Calculated properties

Calculations on Al4N2AsSb (space group #25) with HSE06 yield a calculated VBM–CBM gap of 0.00 eV.
Calculations on InGa2Al3As6 (space group #156) with HISS+SOC yield a calculated VBM–CBM gap of 1.45 eV.
With PBEsol+DMFT, we obtain for CaRhN (space group P42/mmc) a calculated VBM–CBM gap of 0.00 eV.
With GAM, we obtain for HgMgZnS3 (space group #8) a calculated VBM–CBM gap of 1.26 eV.
With PBE0-1/3, we obtain for HfSnS4 (space group #156) (-1.5% (0001) biaxial strain) a calculated VBM–CBM gap of 3.03 eV.
With evGW@r2SCAN, we obtain for In3AlGa3SbAs6 (space group #8) a calculated VBM–CBM gap of 0.75 eV.
Calculations on CsCdAs (space group #12) with ωB97X yield a calculated VBM–CBM gap of 4.77 eV.
Calculations on Au2SnIn (space group Fm-3m) with HSE06 yield a calculated VBM–CBM gap of 0.00 eV.
With HSE06, we obtain for LaCu2Zn2 (space group #139) (+3% (110) biaxial strain, out-of-plane dimension fixed) a calculated VBM–CBM gap of 0.00 eV.
Calculations on ordered Hf0.5Ti0.5Se2 (space group #10) (+2% (100) biaxial strain) with HSEsol yield a calculated VBM–CBM gap of 0.55 eV.
With HISS+SOC, we obtain for Zr3TaN (space group Pm-3m) a calculated VBM–CBM gap of 0.00 eV.
With GW (G₀W₀@r2SCAN), we obtain for Zr2TiPt3GeSi2 (space group #44) a calculated VBM–CBM gap of 1.64 eV.
With HSE12s, we obtain for Zr2Ag3Ge (space group #25) a calculated VBM–CBM gap of 0.00 eV.
With HSEsol, we obtain for Ti2TaIr (space group #131) a calculated VBM–CBM gap of 0.00 eV.
With DD-RSH-CAM, we obtain for K2TaSCl5 (space group #107) (in the unit cell of Rb2TaSCl5) a calculated VBM–CBM gap of 5.02 eV.
With vdW-DF-C09, we obtain for Mg2SiGeO6 (space group C2/m) a calculated VBM–CBM gap of 3.19 eV.
Calculations on Ru3As2P10 (space group #1) with HSE06 yield a calculated VBM–CBM gap of 1.86 eV.
With HSE06, we obtain for La3AlC (space group #221) (in the unit cell of La3AlO) a calculated VBM–CBM gap of 0.00 eV.
With r2SCAN, we obtain for ordered Sc3Al0.5Ga0.5Si2 (space group #12) (+0.8% (001) biaxial strain) a calculated VBM–CBM gap of 0.00 eV.
Calculations on NaCd2InSe2S2 (space group #42) with r2SCAN+D4 yield a calculated VBM–CBM gap of 1.72 eV.
With rMS-RPBEl, we obtain for Mo3Cr (space group #71) (+2% (001) biaxial strain) a calculated VBM–CBM gap of 0.00 eV.
Calculations on ullmannite-type IrSbSe (space group P213) with LAK yield a calculated VBM–CBM gap of 1.53 eV.
Calculations on KSbS2 (space group #15) with r2SCAN+D4 yield a calculated VBM–CBM gap of 1.79 eV. When it is measured, the band gap is 1.67 eV (polycrystal, 300 K, database entry flagged as not calculated).
Calculations on gamma-CuI (space group #216) with r2SCAN+D3(BJ) yield a calculated VBM–CBM gap of 1.75 eV. When it is measured, the band gap is 3.1 eV (zincblende).